Calculated properties

[DFT (r2SCAN)] B6Os3W (P-6m2), copper dissolved at low concentration: solution energy of Cu relative to its pure element = 2.15 eV, enthalpy of dissolution per Cu atom at saturation = 2.15 eV, volume change per Cu solute atom = -0.9 Å³, heat of solution at saturation minus that from the element = 0.00 eV
[DFT (r2SCAN)] Fe3Co3Si2 (Pn-3m): net magnetization = 1.38 Bohr magnetons per atom; vs measured: Fe1.5Co1.5Si (alloy, Fm-3m): saturation moment per atom = 1.405 μB (1.8 K, SQUID magnetometry)
[DFT-PBEsol] CoPdSi (F-43m): atomic volume = 13.4 Å3/atom
[the study of doping limits (r²SCAN+rVV10, against HSE06's band edges)] N4Si2W (P63/mmc): p-type doping limit relative to the valence band maximum = -1.65 eV, n-type Fermi-level pinning position below the conduction band edge = -0.10 eV
[r²SCAN+rVV10] Sb4Se3S3 (Pmc21): mass density = 5.26 g/cm3, decomposition energy (negative if stable) = 7 meV per atom, atomization energy per atom = 3.15 eV/atom
[r²SCANh] Zn7PdTa16O48 (C2/m): mass density = 8.50 g/cm3, decomposition energy (negative if stable) = 23 meV per atom
[DFT (r2SCAN)] Zr2Nb3AlGeSi2 (P41), (110) surface: CH4 adsorption energy ΔE_ads in the molecular state from r2SCAN = -0.29 eV
[r²SCAN+rVV10] Al5As4GaSb2 (P-4m2): atomic volume = 24.6 Å3/atom
[DFT (r2SCAN)] GaInN2 (Pmc21), H in an interstitial position (H(i)) (remark: may include the filling of a band): binding energy for single-H insertion = -1.46 eV
[r²SCAN+rVV10] Mg4SeTe3 (P-4m2): net magnetization = 0.00 Bohr magnetons per atom
[DFT (LDA)] Hf2N10NaSc7 (R3m): bulk modulus B = 196 GPa
[hybrid DFT (HSE06)] MnSe3V2 (P63/mmc): calculated min. direct gap = 2.44 eV, calculated fundamental gap including spin–orbit effects = 2.43 eV
[DFT (r2SCAN)] CoPt (I41/amd): largest site-resolved magnetic moment = 2.14 Bohr magnetons, magnetization = 1.05 T, abs((N_↑ − N_↓)/(N_↑ + N_↓)) at E_F = 55 %, ferromagnetic stabilization energy relative to the lowest competing magnetic order = 94 meV per magnetic atom; vs measured: CoPt (CuAuI type, P4/mmm): ordered moment = 1.6 μB (for Co, ordered); CoPt (L1_0, P4/mmm): saturation magnetisation = 1.01 T
[DFT (r2SCAN)] As2Ca3CdS2Zn (P21/m): optical dielectric constant calculated with r2SCAN = 7.33
[a hydrogen-like model (on r²SCAN's band mass)] Cd2HgS2Se (Cmc21), H in an interstitial position (H(i)) (remark: a hydrogen-like estimate): donor depth below E_c = 0.01 eV, min(E_T − E_V, E_C − E_T) for the deepest defect level = 0.01 eV
[r²SCAN+rVV10] AlSi6C7H (P-3m1): mass density = 3.02 g/cm3, decomposition energy (negative if stable) = 65 meV per atom, atomization energy per atom = 6.17 eV/atom